r²SCAN predicts that cubic TaWTiRu (F-43m) (on the lattice of TaWMoRu) has an average DOS within approximately ±0.2 eV of the Fermi level of 0.538 states/eV per atom, a ⟨v_F⟩ of 4.707 10⁵ m/s, a modulus of rigidity (Hill average) of 75.65 GPa, an E_VRH of 205.0 GPa, a second-order elastic constant C11 of 367.0 GPa and a second-order elastic constant C12 of 170.4 GPa.

PBEsol predicts that rhombohedral CdHgSe2 (R3m) has a mass per unit volume of 6.840 g/cm^3, a mean nearest-neighbour distance of 2.644 angstrom, a length of lattice vector a of 4.329 angstrom, a lattice constant c of 21.14 angstrom and an average of the 4 shortest interatomic distances from the Se site of 2.648 angstrom.

In experiments on TiC (Fm-3m), a = 4.328 Å (B1 (NaCl), MC_x) and the density is 4.9 g/cm³ (whisker). PBEsol gives rock-salt TiC a length of lattice vector a of 4.293 angstrom, a mass per unit volume of 5.026 g/cm^3 and a mean nearest-neighbour distance of 2.147 angstrom.

In the lab, AlAs (F-43m) at ambient pressure shows a volume of 22.67 Å³/atom (diffraction). PET-OMat-S (machine-learned potential) predicts that cubic AlAs (at 3 GPa) has a cell volume per atom of 22.6 Å³/atom.

PBEsol gives NbRuSi2 (I-4m2) a mass per unit volume of 7.401 g/cm^3, a mean nearest-neighbour distance of 2.570 angstrom, a length of lattice vector a of 3.635 angstrom, a lattice constant c of 8.496 angstrom and an average of the 12 shortest interatomic distances from the Si site of 2.720 angstrom.

LDA gives hexagonal ReB2 an average DOS within approximately ±0.2 eV of the Fermi level of 0.209 states/eV per atom.

In the lab, LaSn3 (Pm-3m) shows a bulk modulus of 51.5 GPa (295 K, from elastic constants of the neutron phonon dispersion). PBEsol predicts that L12 LaSn3 (Pm-3m) has a B_0 of 62 GPa.

Measurements on ZnSe (F-43m) find a density of 5.266 g/cm³. r²SCAN gives hexagonal ZnSe (P63/mmc) a mass per unit volume of 6.312 g/cm^3, a mean nearest-neighbour distance of 2.668 angstrom, a length of lattice vector a of 3.783 angstrom, a lattice constant c of 6.128 angstrom and a shortest distance between zinc and a neighbouring atom of 2.668 angstrom.